Relaxed structures from a DFT study of interstitial Mn in TeO2 (P41212)

They can include metastable forms and reference structures, such as a clean host or a free molecule. Learned potentials proposed many of the starting structures, and made any amorphous part.

A periodic cell (MnO32Te16, charge +3, atomic moments summing to 3.8 μB), relaxed in r2SCAN with forces of up to 0.19 eV/Å left:
49
Lattice="-9.6885 0 0 0 -9.6885 0 -4.8443 -4.8443 7.7035" pbc="T T T"
O -3.062 -1.245 0.433
O -3.102 -6.189 0.512
O -8.169 -6.148 0.502
O -7.975 -1.189 0.474
O -4.005 -8.646 1.301
Mn -4.955 -7.044 1.419
O -9.016 -3.612 1.416
O -4.171 -3.539 1.36
O -9.211 -8.576 1.451
Te -7.805 -7.3 1.935
Te -7.467 -2.288 1.918
Te -2.171 -7.021 1.956
Te -2.573 -2.309 1.967
O -6.013 -5.634 2.345
O -6.177 -10.348 2.418
O -11.075 -10.383 2.491
O -11.226 -5.331 2.672
O -3.826 -6.801 2.943
O -8.617 -11.468 3.338
O -3.778 -11.532 3.326
O -8.839 -6.643 3.328
Te -9.842 -9.854 3.809
Te -4.997 -9.881 3.81
Te -5.006 -4.828 3.778
Te -9.863 -4.849 3.992
O -11.439 -8.339 4.242
O -6.575 -3.696 4.247
O -6.514 -8.439 4.279
O -11.282 -3.507 4.574
O -5.367 -5.999 5.191
O -5.587 -10.954 5.257
O -10.363 -10.751 5.383
O -10.417 -5.991 5.367
Te -12.036 -7.37 5.73
Te -7.027 -7.321 5.692
Te -7.106 -12.268 5.751
Te -11.91 -12.108 5.982
O -8.274 -8.889 6.249
O -8.445 -4.278 6.169
O -13.156 -9.048 6.289
O -13.101 -4.081 6.423
O -5.97 -12.875 7.098
O -10.814 -7.873 7.119
O -5.854 -7.81 7.093
O -10.711 -12.573 7.448
Te -9.548 -9.338 7.535
Te -14.427 -9.451 7.63
Te -9.452 -4.963 7.603
Te -14.387 -4.81 7.579

A periodic cell (MnO32Te16, charge +1, atomic moments summing to 3.9 μB), relaxed in r2SCAN with forces of up to 0.17 eV/Å left:
49
Lattice="-9.6885 0 0 0 -9.6885 0 -4.8443 -4.8443 7.7035" pbc="T T T"
Te -9.46 -4.739 0.037
Te -4.636 -4.649 0.045
Te -4.735 -9.487 0.087
Mn -8.178 -9.099 0.251
O -2.945 -5.848 0.497
O -7.732 -1.314 0.457
O -3.071 -0.969 0.65
O -8.15 -6.245 0.703
O -4.248 -8.18 1.346
O -8.875 -3.6 1.423
O -4.101 -3.457 1.426
Te -2.497 -7.028 1.891
Te -7.269 -2.375 1.9
Te -2.499 -2.228 1.965
O -8.591 -8.642 2.062
Te -7.275 -7.014 2.205
O -6.129 -5.226 2.317
O -5.935 -10.393 2.396
O -10.807 -10.337 2.409
O -10.765 -5.573 2.437
O -3.591 -6.349 3.246
O -8.392 -11.402 3.311
O -3.507 -11.336 3.437
O -8.364 -6.464 3.641
Te -9.596 -9.738 3.679
Te -4.968 -4.925 3.791
Te -5.008 -9.801 3.906
Te -9.81 -4.932 3.933
O -11.333 -8.476 4.31
O -11.509 -3.659 4.273
O -6.725 -8.745 4.398
O -6.714 -3.752 4.524
O -5.596 -6.406 4.759
O -5.514 -11.051 5.229
O -10.313 -11.038 5.288
O -10.414 -6.017 5.344
Te -11.891 -12.042 5.58
Te -7.278 -12.091 5.671
Te -11.911 -7.458 5.772
Te -7.123 -7.475 5.756
O -4.071 -4.488 6.176
O -8.597 -13.655 6.326
O -8.374 -8.998 6.317
O -13.084 -9.186 6.354
O -5.843 -7.912 7.089
O -11.298 -13.077 7.16
O -6.214 -12.688 7.223
O -10.755 -7.96 7.189
Te -5.659 -4.874 7.207

A periodic cell (MnO32Te16, charge -1, atomic moments summing to 3.8 μB), relaxed in r2SCAN with forces of up to 0.19 eV/Å left:
49
Lattice="-9.6885 0 0 0 -9.6885 0 -4.8443 -4.8443 7.7035" pbc="T T T"
Te -4.771 -9.544 0.01
Te -9.485 -4.779 0.039
Mn -8.279 -9.204 0.139
Te -1.121 -9.221 0.286
O -7.749 -1.39 0.388
O -2.987 -6.16 0.49
O -3.365 -1.29 0.636
O -8.146 -6.215 0.652
O -4.252 -8.435 1.465
O -4.018 -3.766 1.454
O -8.935 -3.66 1.458
O -8.336 -8.692 1.918
Te -7.329 -2.388 1.918
Te -2.583 -2.384 1.961
Te -2.62 -7.16 2.054
Te -7.234 -7.076 2.115
O -6.026 -10.366 2.361
O -10.834 -5.623 2.433
O -6.202 -5.206 2.403
O -10.978 -10.357 2.486
O -8.52 -11.393 3.227
O -3.883 -6.378 3.346
O -3.696 -11.53 3.382
O -8.408 -6.563 3.531
Te -4.958 -9.756 3.759
Te -5.041 -4.808 3.845
Te -9.766 -9.835 3.862
Te -9.752 -5.01 3.854
O -11.331 -3.57 4.142
O -6.862 -3.525 4.198
O -6.457 -8.355 4.293
O -11.386 -8.526 4.415
O -5.685 -10.772 5.14
O -10.281 -10.979 5.266
O -10.387 -6.027 5.311
O -5.676 -5.897 5.257
Te -12.076 -12.339 5.615
Te -7.277 -12.035 5.583
Te -7.006 -7.323 5.8
Te -11.918 -7.467 5.872
O -13.111 -4.261 5.951
O -8.257 -9.098 6.325
O -8.444 -13.708 6.401
O -13.103 -9.133 6.393
O -5.82 -12.663 6.599
O -5.828 -7.931 7.123
O -11.097 -12.936 7.207
O -10.673 -8.031 7.179
Te -9.431 -9.646 7.666

A periodic cell (MnO32Te16, charge -3, atomic moments summing to 2.2 μB), relaxed in r2SCAN with forces of up to 0.26 eV/Å left:
49
Lattice="-9.6885 0 0 0 -9.6885 0 -4.8443 -4.8443 7.7035" pbc="T T T"
Te -4.782 -0.058 0.036
Te -4.303 -4.299 0.242
O -7.917 -5.863 0.629
O -7.908 -0.952 0.619
O -3.264 -1.208 0.678
Mn -4.79 -6.608 0.917
O -9.179 -8.236 1.223
O -9.12 -3.401 1.255
O -4.372 -8.521 1.403
Te -7.442 -7.222 1.859
O -4.497 -3.343 1.94
Te -7.412 -2.25 1.894
Te -2.498 -6.833 2.088
Te -2.598 -2.277 2.135
O -11.038 -10.469 2.457
O -5.965 -10.487 2.463
O -5.773 -5.938 2.479
O -10.805 -5.332 2.45
O -8.509 -11.391 3.307
O -8.43 -6.419 3.402
O -3.536 -11.395 3.683
O -3.375 -6.686 3.778
Te -4.939 -9.786 3.909
Te -9.789 -9.742 3.875
Te -9.691 -4.903 3.929
Te -5.001 -4.953 3.994
O -6.373 -8.308 4.088
O -6.621 -3.921 4.176
O -11.472 -3.655 4.354
O -11.347 -8.592 4.576
O -10.331 -11.011 5.169
O -10.363 -6.078 5.232
O -5.626 -10.759 5.329
O -8.487 -9.1 5.429
O -5.552 -6.085 5.397
Te -7.261 -7.543 5.57
Te -11.937 -12.161 5.736
Te -7.402 -12.376 5.798
Te -11.971 -7.347 5.835
O -13.275 -8.995 6.292
O -8.427 -4.412 6.302
O -13.291 -4.151 6.266
O -6.066 -12.89 7.018
O -6.167 -8.207 6.976
O -10.81 -12.851 7.092
O -8.364 -11.554 7.221
O -10.873 -7.755 7.324
Te -14.474 -14.368 7.629
Te -14.435 -9.545 7.668

A periodic cell (MnO32Te16, charge +5), relaxed in r2SCAN with forces of up to 0.23 eV/Å left:
49
Lattice="-9.6885 0 0 0 -9.6885 0 -4.8443 -4.8443 7.7035" pbc="T T T"
O -3.576 -6.188 0.259
O -8.085 -1.296 0.431
O -3.056 -1.182 0.426
O -8.118 -6.148 0.476
Mn -4.569 -6.97 1.198
O -3.987 -8.623 1.302
O -4.183 -3.552 1.298
O -9.212 -8.587 1.473
O -9.069 -3.663 1.464
Te -7.742 -7.302 1.917
Te -7.456 -2.366 1.86
Te -2.618 -2.293 1.931
O -5.791 -5.84 2.132
O -6.28 -10.383 2.379
O -11.091 -10.365 2.592
Te -1.897 -7.366 2.572
O -3.742 -6.821 2.831
O -11.235 -5.508 2.874
O -8.611 -11.601 3.337
O -3.845 -11.518 3.263
O -8.809 -6.637 3.308
Te -5.071 -9.906 3.749
Te -4.906 -4.926 3.691
Te -9.683 -10.034 3.805
Te -9.817 -4.802 4.059
O -6.51 -3.823 4.19
O -6.612 -8.542 4.3
O -11.523 -8.086 4.338
O -11.275 -3.5 4.598
O -5.257 -6.117 5.075
O -5.56 -11.003 5.21
O -10.283 -10.809 5.404
O -10.395 -5.918 5.456
Te -7.033 -12.336 5.645
Te -7.049 -7.34 5.671
Te -12.222 -7.048 5.936
Te -11.874 -12.099 6.023
O -8.464 -4.265 6.144
O -8.487 -8.716 6.177
O -13.068 -8.842 6.381
O -13.055 -13.749 6.488
O -5.967 -12.818 7.099
O -5.928 -7.879 7.097
O -10.903 -7.505 7.238
Te -9.803 -9.103 7.444
O -10.628 -12.581 7.522
Te -4.769 -14.402 7.572
Te -14.403 -9.447 7.622
Te -9.496 -4.959 7.568

A periodic cell (MnO32Te16, charge +7), relaxed in r2SCAN with forces of up to 0.38 eV/Å left:
49
Lattice="-9.6885 0 0 0 -9.6885 0 -4.8443 -4.8443 7.7035" pbc="T T T"
Mn -7.711 -7.7 0.005
Te -4.678 -9.675 0.163
O -8.29 -1.411 0.204
O -8.039 -6.14 0.253
O -3.048 -1.279 0.401
O -3.167 -5.942 0.577
O -8.596 -8.629 1.173
O -8.963 -3.786 1.356
O -4.134 -3.536 1.419
O -4.186 -8.488 1.512
Te -2.46 -2.565 1.691
Te -7.555 -2.394 1.735
O -10.665 -10.149 1.875
Te -2.62 -7.02 2.048
O -10.951 -5.522 2.425
O -6.161 -10.376 2.451
Te -6.903 -7.176 2.739
O -6.075 -5.473 2.86
O -8.631 -11.467 3.118
O -3.274 -11.32 3.257
Te -9.654 -9.699 3.499
O -8.547 -6.695 3.453
O -3.756 -6.491 3.516
Te -5.031 -9.888 3.847
Te -9.83 -4.986 3.846
O -11.339 -8.61 4.181
Te -4.843 -4.808 4.187
O -11.545 -3.708 4.245
O -6.479 -8.111 4.451
O -6.626 -3.811 4.578
O -10.309 -10.932 4.828
Te -12.015 -11.752 4.963
O -5.512 -11.029 5.237
O -10.367 -6.112 5.262
Te -11.865 -7.468 5.642
O -5.278 -5.821 5.82
Te -7.23 -12.408 5.955
Te -7.425 -7.302 6.006
O -13.339 -9.028 6.188
O -8.382 -8.979 6.276
O -8.642 -4.105 6.34
O -13.465 -13.435 6.527
O -10.787 -8.013 7.117
O -6.134 -7.871 7.302
O -6.251 -13.153 7.483
O -10.991 -12.852 7.462
Te -4.842 -9.512 7.534
Te -9.563 -9.561 7.701
Te -4.883 -4.896 7.692

A periodic cell (MnO32Te16, charge +7, atomic moments summing to 1.9 μB), relaxed in r2SCAN with forces of up to 0.37 eV/Å left:
49
Lattice="-9.6885 0 0 0 -9.6885 0 -4.8443 -4.8443 7.7035" pbc="T T T"
Mn -7.844 -7.843 0.012
Te -4.634 -4.655 0.01
Te -4.708 -9.594 0.114
O -8.077 -6.215 0.271
O -8.121 -1.365 0.28
O -3.042 -1.168 0.449
O -3.159 -5.96 0.61
O -8.8 -8.679 1.221
O -8.907 -3.793 1.38
O -4.116 -3.468 1.416
O -4.155 -8.428 1.524
Te -2.438 -2.414 1.735
Te -7.464 -2.359 1.773
Te -2.622 -7.073 2.043
O -10.791 -10.237 2.148
O -6.113 -10.367 2.422
O -10.864 -5.667 2.386
Te -7.004 -7.161 2.674
O -6.023 -5.536 2.713
O -8.57 -11.456 3.189
O -3.329 -11.365 3.377
Te -9.647 -9.774 3.57
O -8.521 -6.641 3.595
O -3.633 -6.538 3.557
Te -5.012 -9.859 3.843
Te -9.854 -5.001 3.851
Te -4.906 -4.806 4.122
O -11.495 -3.676 4.11
O -11.377 -8.501 4.159
O -6.519 -8.17 4.33
O -6.602 -3.733 4.493
Te -12.003 -11.845 5.035
O -10.362 -10.891 4.986
O -5.514 -10.954 5.269
O -10.533 -6.021 5.316
O -5.378 -5.93 5.563
Te -11.909 -7.485 5.656
Te -7.205 -12.318 5.903
Te -7.275 -7.289 5.972
O -13.315 -8.956 6.14
O -8.317 -8.96 6.29
O -8.632 -4.071 6.306
O -13.509 -13.639 6.479
O -10.828 -8.04 7.092
O -6.02 -7.877 7.257
O -6.201 -12.978 7.39
O -11.065 -12.925 7.409
Te -14.45 -9.536 7.575
Te -5.019 -5.022 7.683

A periodic cell (MnO32Te16, charge +7, atomic moments summing to 3.6 μB), relaxed in r2SCAN with forces of up to 0.23 eV/Å left:
49
Lattice="-9.6885 0 0 0 -9.6885 0 -4.8443 -4.8443 7.7035" pbc="T T T"
Mn -7.833 -7.833 0.001
Te -4.642 -4.644 0.001
Te -4.703 -9.58 0.095
O -8.065 -6.21 0.344
O -8.121 -1.36 0.258
O -3.053 -1.199 0.418
O -3.19 -5.991 0.601
O -8.76 -8.689 1.216
O -8.904 -3.779 1.388
O -4.104 -3.489 1.423
O -4.125 -8.464 1.544
Te -2.438 -2.42 1.73
Te -7.478 -2.336 1.775
Te -2.63 -7.089 2.035
O -10.798 -10.192 2.134
O -6.12 -10.36 2.426
O -10.867 -5.683 2.383
Te -7.003 -7.168 2.667
O -6.037 -5.53 2.724
O -8.59 -11.433 3.176
O -3.339 -11.367 3.37
O -3.643 -6.549 3.544
Te -9.655 -9.747 3.566
O -8.523 -6.658 3.581
Te -5.011 -9.86 3.847
Te -9.857 -5.015 3.85
Te -4.898 -4.805 4.123
O -11.496 -3.681 4.119
O -11.397 -8.488 4.153
O -6.517 -8.181 4.331
O -6.589 -3.744 4.512
Te -12.005 -11.85 5.035
O -10.369 -10.883 4.974
O -5.516 -10.966 5.27
O -10.524 -6.026 5.317
O -5.34 -5.94 5.564
Te -11.933 -7.476 5.664
Te -7.178 -12.321 5.915
Te -7.271 -7.285 5.972
O -13.31 -8.971 6.152
O -8.331 -8.948 6.28
O -8.623 -4.06 6.304
O -13.525 -13.602 6.478
O -10.836 -8.039 7.098
O -11.053 -12.905 7.348
O -6.038 -7.894 7.275
O -6.2 -12.97 7.427
Te -14.43 -9.546 7.599
Te -5.012 -5.015 7.689

A periodic cell (MnO32Te16, charge -2, atomic moments summing to 4.6 μB), relaxed in r2SCAN with forces of up to 0.23 eV/Å left:
49
Lattice="-9.6885 0 0 0 -9.6885 0 -4.8443 -4.8443 7.7035" pbc="T T T"
Mn -8.318 -9.31 0.139
Te -9.475 -4.804 0.053
Te -1.236 -9.261 0.305
O -7.743 -1.488 0.385
O -2.973 -6.198 0.477
O -8.128 -6.195 0.65
O -3.517 -1.352 0.662
O -4.293 -8.418 1.451
O -4.015 -3.839 1.475
O -8.927 -3.699 1.485
Te -7.317 -2.425 1.943
O -8.382 -8.627 1.968
Te -2.605 -7.22 2.03
Te -2.635 -2.39 1.953
Te -7.249 -7.112 2.122
O -6.077 -10.354 2.392
O -10.802 -5.655 2.415
O -6.165 -5.227 2.421
O -11.066 -10.345 2.515
O -8.556 -11.39 3.184
O -3.748 -11.567 3.39
O -3.858 -6.387 3.391
O -8.36 -6.517 3.568
Te -9.772 -9.812 3.817
Te -4.966 -9.766 3.765
Te -9.744 -4.997 3.839
Te -4.989 -4.837 3.841
O -11.293 -3.513 4.088
O -6.863 -3.49 4.181
O -6.417 -8.323 4.328
O -11.389 -8.513 4.419
O -10.246 -10.932 5.242
O -5.674 -10.765 5.166
O -10.403 -6.01 5.296
O -5.637 -5.867 5.307
Te -12.039 -12.308 5.598
Te -7.283 -12.041 5.59
Te -6.974 -7.28 5.833
Te -11.915 -7.462 5.88
O -13.018 -4.217 5.913
O -8.491 -4.023 6.297
O -13.109 -9.126 6.398
O -8.228 -9.082 6.351
O -5.845 -12.688 6.623
O -10.932 -12.784 7.129
O -10.661 -8.055 7.166
O -5.813 -7.905 7.161
Te -9.66 -14.319 7.657
Te -9.421 -9.672 7.653

A periodic cell (MnO32Te16, atomic moments summing to 3.1 μB), relaxed in r2SCAN with forces of up to 0.14 eV/Å left:
49
Lattice="-9.6885 0 0 0 -9.6885 0 -4.8443 -4.8443 7.7035" pbc="T T T"
Mn -8.185 -9.176 0.008
Te -4.743 -9.55 0.056
Te -0.999 -9.49 0.115
Te -9.477 -4.74 0.053
O -7.759 -1.375 0.41
O -3.048 -6.027 0.49
O -8.068 -6.103 0.624
O -3.342 -1.259 0.661
O -4.22 -8.37 1.437
O -4.133 -3.688 1.436
O -8.94 -3.603 1.466
O -8.465 -8.584 1.777
Te -7.311 -2.377 1.911
Te -2.581 -7.095 1.972
Te -2.606 -2.433 1.967
Te -7.276 -7.072 2.083
O -10.9 -10.464 2.446
O -6.002 -10.362 2.378
O -10.837 -5.587 2.426
O -6.171 -5.247 2.439
O -8.415 -11.417 3.316
O -3.71 -6.481 3.323
O -3.659 -11.541 3.414
O -8.424 -6.562 3.516
Te -9.745 -9.853 3.829
Te -4.983 -9.775 3.829
Te -9.754 -4.995 3.863
Te -5.017 -4.84 3.867
O -11.33 -3.557 4.143
O -11.403 -8.534 4.345
O -6.556 -8.518 4.344
O -6.69 -3.641 4.426
O -5.589 -10.897 5.204
O -5.556 -6.087 5.174
O -10.237 -10.968 5.262
O -10.395 -6.027 5.299
Te -12.078 -12.242 5.558
Te -7.244 -12.059 5.676
Te -11.943 -7.457 5.794
Te -7.071 -7.389 5.788
O -13.283 -4.076 5.85
O -13.171 -9.076 6.346
O -8.322 -9.044 6.31
O -8.435 -13.705 6.423
O -5.952 -12.545 7.018
O -10.734 -8.003 7.146
O -11.2 -13.029 7.156
O -5.916 -7.893 7.178
Te -9.511 -9.599 7.66

A periodic cell (MnO32Te16, charge +2, atomic moments summing to 4.7 μB), relaxed in r2SCAN with forces of up to 0.14 eV/Å left:
49
Lattice="-9.6885 0 0 0 -9.6885 0 -4.8443 -4.8443 7.7035" pbc="T T T"
O -2.997 -1.246 0.427
O -8.081 -6.126 0.529
O -7.999 -1.187 0.491
O -3.18 -6.178 0.567
Mn -5.066 -6.903 1.226
O -4.178 -3.512 1.35
O -4.059 -8.658 1.374
O -9.004 -3.619 1.413
O -9.171 -8.543 1.451
Te -7.454 -2.287 1.926
Te -7.75 -7.289 1.967
Te -2.276 -7.042 2.004
Te -2.546 -2.306 1.958
O -6.208 -10.335 2.435
O -11.037 -10.385 2.486
O -6.072 -5.586 2.471
O -11.069 -5.347 2.49
O -3.708 -6.694 3.189
O -8.609 -11.497 3.346
O -3.77 -11.486 3.29
O -8.79 -6.641 3.365
Te -9.831 -9.871 3.835
Te -4.997 -9.854 3.795
Te -4.955 -4.884 3.824
Te -9.864 -4.866 3.92
O -11.404 -8.424 4.312
O -6.528 -8.414 4.279
O -6.538 -3.677 4.309
O -11.388 -3.552 4.405
O -5.573 -10.915 5.252
O -10.481 -5.977 5.29
O -5.376 -6.012 5.274
O -10.36 -10.843 5.355
Te -12.058 -7.362 5.706
Te -7.02 -7.306 5.71
Te -7.094 -12.272 5.768
Te -11.946 -12.195 5.878
O -8.328 -8.889 6.221
O -8.376 -4.269 6.216
O -13.146 -9.046 6.312
O -13.174 -4.139 6.355
O -5.947 -12.815 7.147
O -5.886 -7.881 7.108
O -10.828 -7.813 7.122
O -10.752 -12.751 7.254
Te -9.589 -9.28 7.531
Te -14.407 -9.498 7.646
Te -9.415 -4.93 7.644
Te -14.42 -4.786 7.604

A periodic cell (MnO32Te16, charge +4, atomic moments summing to 2.9 μB), relaxed in r2SCAN with forces of up to 0.20 eV/Å left:
49
Lattice="-9.6885 0 0 0 -9.6885 0 -4.8443 -4.8443 7.7035" pbc="T T T"
O -7.97 -1.236 0.439
O -3.062 -1.219 0.402
O -8.122 -6.127 0.47
O -3.407 -6.276 0.662
O -4.042 -8.679 1.323
O -4.194 -3.51 1.32
Mn -4.826 -7.049 1.388
O -9.024 -3.627 1.411
O -9.167 -8.566 1.46
Te -7.757 -7.263 1.916
Te -7.431 -2.329 1.87
Te -2.6 -2.313 1.925
Te -2.115 -7.22 2.317
O -5.93 -5.642 2.277
O -6.223 -10.378 2.414
O -11.067 -10.366 2.492
O -11.272 -5.439 2.787
O -3.89 -6.912 3.016
O -8.611 -11.529 3.316
O -3.788 -11.531 3.292
O -8.796 -6.618 3.315
Te -9.734 -9.958 3.752
Te -5.019 -9.904 3.788
Te -5.005 -4.833 3.773
Te -9.844 -4.82 4.007
O -11.502 -8.094 4.147
O -6.574 -3.696 4.218
O -6.539 -8.479 4.282
O -11.264 -3.498 4.582
O -5.562 -10.986 5.245
O -5.4 -5.989 5.185
O -10.359 -10.729 5.346
O -10.378 -5.952 5.403
Te -7.074 -12.281 5.739
Te -7.049 -7.352 5.689
Te -12.104 -7.212 5.782
Te -11.891 -12.091 5.988
O -8.453 -4.266 6.14
O -13.122 -8.946 6.26
O -8.274 -8.934 6.274
O -13.069 -4.062 6.445
O -5.958 -12.868 7.107
O -10.825 -7.78 7.07
O -5.864 -7.814 7.092
O -10.657 -12.544 7.458
Te -9.622 -9.307 7.511
Te -14.402 -9.429 7.593
Te -9.469 -4.97 7.56
Te -14.396 -4.767 7.577

A periodic cell (MnO32Te16, charge +6, atomic moments summing to 1 μB), relaxed in r2SCAN with forces of up to 0.27 eV/Å left:
49
Lattice="-9.6885 0 0 0 -9.6885 0 -4.8443 -4.8443 7.7035" pbc="T T T"
Mn -7.848 -7.841 0.004
Te -4.725 -9.586 0.096
O -8.136 -1.343 0.315
O -8.08 -6.219 0.359
O -3.046 -1.212 0.43
O -3.133 -5.959 0.533
O -8.796 -8.674 1.212
O -8.913 -3.771 1.393
O -4.088 -3.51 1.438
O -4.192 -8.433 1.486
Te -2.423 -2.439 1.736
Te -7.487 -2.35 1.804
Te -2.605 -7.058 1.991
O -10.797 -10.22 2.152
O -6.091 -10.36 2.432
O -10.906 -5.572 2.408
Te -6.984 -7.173 2.653
O -6.081 -5.501 2.707
O -8.573 -11.428 3.208
O -3.334 -11.371 3.374
O -3.715 -6.511 3.438
O -8.535 -6.675 3.505
Te -9.693 -9.729 3.604
Te -4.986 -9.844 3.849
Te -9.836 -4.994 3.849
Te -4.874 -4.839 4.082
O -11.518 -3.701 4.202
O -11.364 -8.571 4.26
O -6.518 -8.174 4.333
O -6.591 -3.737 4.476
O -10.334 -10.937 4.987
Te -12.008 -11.835 5.054
O -5.51 -10.949 5.263
O -10.415 -6.071 5.287
O -5.359 -5.937 5.547
Te -11.901 -7.455 5.703
Te -7.196 -12.336 5.88
Te -7.293 -7.268 5.964
O -13.286 -9.031 6.211
O -8.353 -8.93 6.259
O -8.624 -4.068 6.301
O -13.51 -13.633 6.484
O -10.807 -7.987 7.162
O -11.069 -12.907 7.343
O -6.06 -7.876 7.272
O -6.189 -12.992 7.365
Te -14.437 -9.566 7.604
Te -9.485 -9.488 7.702
Te -5.019 -5.024 7.685

A periodic cell (MnO32Te16, charge +6, atomic moments summing to 2.8 μB), relaxed in r2SCAN with forces of up to 0.24 eV/Å left:
49
Lattice="-9.6885 0 0 0 -9.6885 0 -4.8443 -4.8443 7.7035" pbc="T T T"
Mn -7.851 -7.844 0.004
Te -4.64 -4.653 0.004
Te -4.728 -9.58 0.093
O -8.124 -1.337 0.31
O -8.08 -6.223 0.369
O -3.055 -1.209 0.433
O -3.125 -5.96 0.532
O -8.798 -8.681 1.215
O -8.908 -3.77 1.389
O -4.089 -3.515 1.441
O -4.205 -8.423 1.487
Te -2.43 -2.432 1.736
Te -7.484 -2.344 1.8
Te -2.603 -7.07 1.987
O -10.805 -10.221 2.169
O -6.087 -10.363 2.429
O -10.894 -5.582 2.4
Te -6.99 -7.179 2.645
O -6.077 -5.511 2.705
O -8.572 -11.424 3.205
O -3.338 -11.375 3.379
O -3.7 -6.512 3.441
O -8.53 -6.67 3.518
Te -9.689 -9.728 3.608
Te -4.984 -9.84 3.846
Te -9.844 -4.997 3.847
Te -4.872 -4.842 4.081
O -11.513 -3.69 4.188
O -11.359 -8.562 4.265
O -6.524 -8.179 4.327
O -6.583 -3.736 4.475
O -10.34 -10.934 4.992
Te -12.013 -11.838 5.063
O -5.511 -10.937 5.265
O -10.438 -6.055 5.294
O -5.36 -5.948 5.534
Te -11.902 -7.462 5.711
Te -7.19 -12.335 5.879
Te -7.286 -7.276 5.966
O -13.283 -9.029 6.207
O -8.358 -8.932 6.261
O -8.62 -4.067 6.303
O -13.516 -13.635 6.48
O -10.806 -7.989 7.165
O -11.075 -12.907 7.324
O -6.056 -7.887 7.269
O -6.179 -12.972 7.365
Te -14.437 -9.567 7.606
Te -5.026 -5.022 7.684

A periodic cell (MnO32Te16, charge +7), relaxed in r2SCAN with forces of up to 0.18 eV/Å left:
49
Lattice="-9.6885 0 0 0 -9.6885 0 -4.8443 -4.8443 7.7035" pbc="T T T"
Te -4.653 -4.864 0.09
Te -9.464 -4.605 0.082
O -7.168 -1.138 0.261
Te -4.586 -9.827 0.399
O -3.066 -6.136 0.537
O -8.068 -5.961 0.634
O -3.244 -1.479 0.753
O -8.691 -8.856 1.224
O -8.936 -3.384 1.478
O -4.157 -8.546 1.708
O -4.115 -3.85 1.675
Te -2.51 -7.041 2.077
Te -7.359 -6.897 2.08
Te -2.368 -2.52 2.103
Te -7.235 -2.477 2.196
O -10.941 -10.484 2.327
O -5.779 -10.434 2.402
O -6.218 -5.335 2.486
O -11.056 -5.448 2.569
O -8.33 -11.171 3.37
O -8.681 -6.606 3.389
O -3.854 -6.524 3.394
O -3.405 -11.412 3.622
Te -9.904 -9.715 3.671
Te -4.861 -4.865 3.737
Te -4.991 -9.456 3.812
Te -9.837 -5.02 3.967
O -6.631 -3.225 3.98
O -6.603 -8.321 4.155
O -11.441 -8.453 4.286
O -11.544 -3.584 4.299
O -10.498 -10.863 5.136
O -6.035 -5.61 5.225
Te -12.157 -11.83 5.318
O -5.696 -10.577 5.253
O -10.405 -6.023 5.422
Te -7.155 -11.776 5.489
Te -7.375 -7.672 5.808
Te -11.834 -7.499 5.895
O -8.251 -9.354 6.316
O -13.515 -4.68 6.312
O -13.104 -9.111 6.358
O -5.809 -12.717 6.546
O -8.033 -4.389 6.781
O -5.96 -7.813 7.019
Te -6.134 -4.839 7.008
O -10.508 -8.072 7.117
O -11.4 -13.208 7.473
Mn -12.662 -14.212 7.674

A periodic cell (MnO32Te16, charge +6, atomic moments summing to 1.1 μB), relaxed in r2SCAN with forces of up to 0.19 eV/Å left:
49
Lattice="-9.6885 0 0 0 -9.6885 0 -4.8443 -4.8443 7.7035" pbc="T T T"
O -3.631 -6.215 0.315
O -8.245 -6.171 0.447
O -8.056 -1.31 0.409
O -3.075 -1.233 0.387
O -4.048 -8.668 1.324
Mn -4.686 -7.052 1.272
O -4.154 -3.582 1.31
O -9.187 -8.633 1.477
O -9.039 -3.675 1.45
Te -7.799 -7.313 1.918
Te -7.433 -2.33 1.876
Te -2.615 -2.312 1.928
O -5.831 -5.823 2.142
O -6.258 -10.401 2.377
O -11.105 -10.375 2.554
Te -1.912 -7.248 2.564
O -3.743 -6.803 2.875
O -11.223 -5.415 2.92
O -8.621 -11.577 3.329
O -3.839 -11.53 3.271
O -8.83 -6.645 3.312
Te -5.038 -9.918 3.746
Te -4.93 -4.911 3.712
Te -9.721 -10.021 3.783
Te -9.788 -4.758 4.08
O -6.617 -8.513 4.216
O -6.498 -3.775 4.232
O -11.478 -8.036 4.314
O -11.229 -3.465 4.593
O -5.311 -6.118 5.076
O -5.546 -10.956 5.247
O -10.338 -10.76 5.403
O -10.327 -5.885 5.501
Te -7.059 -7.372 5.629
Te -7.043 -12.295 5.697
Te -12.162 -7.063 5.938
Te -11.872 -12.084 6.007
O -8.422 -8.778 6.165
O -8.442 -4.239 6.169
O -13.021 -8.861 6.363
O -13.081 -4.059 6.441
O -5.957 -12.809 7.127
O -5.924 -7.94 7.062
O -10.839 -7.574 7.219
Te -4.77 -14.403 7.546
O -10.715 -12.548 7.517
Te -9.713 -9.19 7.451
Te -9.494 -5.013 7.534
Te -14.351 -9.424 7.601

A periodic cell (MnO32Te16, charge +5, atomic moments summing to 1.9 μB), relaxed in r2SCAN with forces of up to 0.27 eV/Å left:
49
Lattice="-9.6885 0 0 0 -9.6885 0 -4.8443 -4.8443 7.7035" pbc="T T T"
O -8 -1.387 0.328
O -3.541 -6.255 0.378
O -8.155 -6.224 0.394
O -3.088 -1.201 0.364
O -4.12 -3.582 1.276
O -9.12 -8.746 1.362
O -4.108 -8.685 1.387
Mn -4.618 -7.038 1.351
O -9.023 -3.728 1.43
Te -7.437 -2.38 1.849
Te -7.868 -7.352 1.866
Te -2.611 -2.289 1.888
O -5.773 -5.823 2.167
O -6.314 -10.387 2.394
Te -1.745 -7.14 2.547
O -11.132 -10.342 2.561
O -3.684 -6.798 2.914
O -9.254 -6.73 3.015
O -11.348 -5.296 3.02
O -3.866 -11.542 3.209
O -8.662 -11.615 3.275
Te -5.033 -9.914 3.71
Te -4.852 -4.916 3.688
Te -9.719 -10.012 3.751
Te -9.834 -4.659 4.11
O -6.546 -8.472 4.248
O -6.482 -3.789 4.186
O -11.402 -8.04 4.251
O -11.153 -3.335 4.597
O -5.244 -6.053 5.111
O -5.531 -10.969 5.204
O -10.329 -10.668 5.404
O -10.352 -5.821 5.504
Te -6.993 -12.312 5.644
Te -7.022 -7.358 5.663
Te -12.158 -7.148 5.899
Te -11.895 -12.036 6.061
O -8.301 -8.84 6.206
O -8.484 -4.177 6.196
O -13.046 -8.914 6.325
O -13.01 -4.097 6.37
O -5.883 -12.865 7.042
O -5.844 -7.81 7.075
O -10.784 -7.645 7.117
Te -9.662 -9.241 7.432
Te -4.728 -4.797 7.422
O -10.715 -12.544 7.529
Te -9.534 -4.979 7.536
Te -14.413 -9.436 7.57
